DFT results

- Hg4BeSeTe4 (space group R3m): N12 enthalpy of formation -0.11 eV atom⁻¹
- D022 VPd3, under +3% shear between [100] and [001]: r²SCAN+rVV10 magnetic moment 0.31 Bohr magnetons per atom
- MoN (space group P6_3/mmc), (11-20) in-plane biaxial strain of -1.2%: MS-PBEl volume per atom 9.9 Å^3/atom; vs measured: unstrained MoN (P63mc): volume 10.01 Å³/atom (diffraction)
- BaSrAl3GaO8 (space group P3): r2SCAN meta-GGA volume per atom 13.8 Å^3/atom
- NbPd (space group P4/mmm): r2SCAN meta-GGA C13 146.8 GPa, C33 333.9 GPa, C44 115.8 GPa, polycrystalline Poisson's ratio ν (Hill average) 0.338, polycrystalline longitudinal sound velocity 5.460 km s⁻¹, transverse wave speed c_T in a polycrystalline solid 2.700 km s⁻¹
- GeSiC2 (space group R3m), at 15 GPa: HSE06 hybrid DFT theoretical direct gap E_g,dir 2.914 eV
- NaAgAl2S4 (space group I-4), +2% biaxial strain in the (001) plane: HISS wavenumber of the lowest-lying optical phonon at the Brillouin zone centre (negative if imaginary) 63.89 1/cm
- AgNa2YCl6 (space group R3), using the KNa2YCl6 cell parameters: GGA-PBEsol wavenumber of the lowest-lying optical phonon at the Brillouin zone centre (negative if imaginary) 25.15 1/cm, mean clamped-ion dielectric constant 2.841, zero-frequency electronic refractive index (directional average) 1.686, optical birefringence (extraordinary minus ordinary) -0.119
- Sr2CdBiSb (space group Cmc2_1): HSE06 hybrid DFT calculated density 5.915 g cm⁻³, mean nearest-neighbour distance 3.113 Å, lattice parameter along the a axis 4.828 Å, lattice parameter b 18.28 Å, c-axis lattice parameter 7.867 Å, average Bi-site bond length (6 nearest neighbors) 3.242 Å
- PtPdAgAl (space group P4mm): DFT-LDA enthalpy of formation -0.63 eV atom⁻¹
- Cu2SnS3 (space group Cc): HISS volume per atom 20.1 Å^3/atom; vs measured: volume 20.11 Å³/atom (diffraction)
- CsInI2 (space group C2/c): GGA-PBEsol mean clamped-ion dielectric constant 4.269, zero-frequency electronic refractive index (directional average) 2.066
- WRu (space group P42/mmc): HSE06 hybrid DFT theoretical VBM–CBM gap 0.00 eV; vs measured: WRu (phase not stated): band gap 0 eV (a metal, no gap)
- half-Heusler HfPtPb (space group F-43m): r2SCAN meta-GGA volume per atom 22.1 Å^3/atom
- β-Ga2Se3 (space group Cc), +4.5% biaxial strain in the (010) plane, other dimensions held: r2SCAN meta-GGA strain-induced change in total energy 27.06 meV per atom, mean in-plane normal stress in the tension-positive convention 3.431 GPa
- HfPbO4 (space group I41/a): revTPSS (remark: doubtful: it includes the strain energy of another functional's geometry) enthalpy of formation -2.14 eV atom⁻¹